HfZrCO (P4/mmm, No. 123)
functional: GGA-PBEsol
volume: 12.0 Å³/atom

YAuSn (P63mc, No. 186)
functional: SevenNet-0 (machine-learned potential)
volume: 24.1 Å³/atom
experimental value: volume = 22.87 Å³/atom (diffraction)